DFT results

At the PBE level, rhombohedral Zr<sub>6</sub>CN<sub>3</sub> in R3, No. 146 (+0.75% [0001] uniaxial strain) shows an atomic volume of 14.8 Å3/atom.

At the WC level, wurtzite ZnS in P63mc (started as wurtzite) (remark: doubtful: the k-mesh, or the interpolation on it, may be too coarse) shows an enthalpy of formation of -0.83 eV atom⁻¹. In experiments on ZnS (zincblende, F-43m), the formation enthalpy is -206 kJ/mol (298.15 K).

At the revPBE level, rock-salt NaCl in Fm-3m shows a Voigt–Reuss–Hill shear modulus of 12.54 GPa, a Hill Young's modulus E<sub>H</sub> of 31.09 GPa, an elastic tensor component C<sub>11</sub> of 37.51 GPa, an elastic tensor component C<sub>12</sub> of 11.03 GPa and an elastic tensor component C<sub>44</sub> of 12.10 GPa. In experiments on it, the shear modulus is 14.7 GPa (295 K, Voigt-Reuss-Hill average of measured elastic constants), the Young's modulus is 40 GPa (rock salt), the C11 is 48.6 GPa (NaCl type, single crystal), the C12 is 13 GPa (single crystal, 300 K, adiabatic, ultrasonic) and the C44 is 12.8 GPa (cubic, single crystal, 298 K, adiabatic).

According to vdW-DF-cx, MgIr2Si in Fm-3m has an atomic volume of 13.5 Å3/atom.

At the MACE-MPA-0 (machine-learned potential) level, AlB2N3 in Cm shows an enthalpy of formation of -1.06 eV atom⁻¹.

At the PET-OMat-S (machine-learned potential) level, trigonal Cu<sub>6</sub>S<sub>5</sub>Te in P3m1, No. 156 shows a Voigt–Reuss–Hill shear modulus of 12.10 GPa, a Hill Young's modulus E<sub>H</sub> of 34.48 GPa, an elastic tensor component C<sub>11</sub> of 84.67 GPa, an elastic tensor component C<sub>12</sub> of 68.33 GPa, an elastic tensor component C<sub>13</sub> of 65.94 GPa and an elastic tensor component C<sub>33</sub> of 125.4 GPa.

At the B3LYP level, tetragonal hafnium zirconate (HfZrO<sub>4</sub>) in P-4m2, No. 115 (uniaxially strained by -1.5% along [001], zero transverse strain) shows a computed minimum direct band gap of 6.226 eV.

At the optB88-vdW level, NiAs-type NiBi in P63/mmc shows an electronic density of states near the Fermi level (within about 0.2 eV) of 0.671 states/eV per atom and an average band velocity magnitude at E<sub>F</sub> of 6.099 10⁵ m/s.

According to PBEsol, MnP-type FeP in Pnma (-3% biaxial strain in the (010) plane) has a net magnetic moment μ of 0.00 μB/atom.

According to SevenNet-0 (machine-learned potential), tetragonal neodymium monoantimonide (NdSb) in I4/mmm, No. 139 has an atomic volume of 32.9 Å3/atom. In the lab, NdSb (Fm-3m) shows a volume of 31.82 Å³/atom (diffraction).

According to PBE, a two-dimensional crystal of titanium(IV) sulfide (TiS<sub>2</sub>) (at the lattice parameters of HfS<sub>2</sub>) has an EA of 5.71 eV.

According to vdW-DF-C09, orthorhombic AuAlTeSe in Pmm2, No. 25 has an atomic volume of 24.3 Å3/atom.

According to BLYP, hieratite (potassium silicofluoride) (+0.8% [001] uniaxial strain) has a strain energy per atom of 0.085 meV/atom and a longitudinal stress in uniaxial tension (+) or compression (−) of 0.238 GPa.

At the vdW-DF level, MgSnO3 in P4mm (remark: doubtful) shows a direction-averaged hole mass m<sub>h</sub> (harmonic mean) of 2.422 m_e.

According to PBE, rhombohedral IrV<sub>3</sub>O<sub>6</sub> in R3m, No. 160 (remark: doubtful) has a c lattice constant of 19.86 Å and an average distance from the Ir site to its 3 nearest neighbors of 1.980 Å.

According to rev-vdW-DF2, Ge2As2Te5 in P-3m1 (P-3m1 order with 0% unlike pairs) has a ρ<sub>calc</sub> of 6.344 g/cm^3, a nearest-neighbor distance averaged over all atoms of 2.909 Å, a lattice parameter along the a axis of 4.185 Å and a c lattice constant of 32.21 Å. Measurements on Ge2As2Te5 (trigonal, P-3m1) find a density of 6.3 g/cm³ (X-ray density).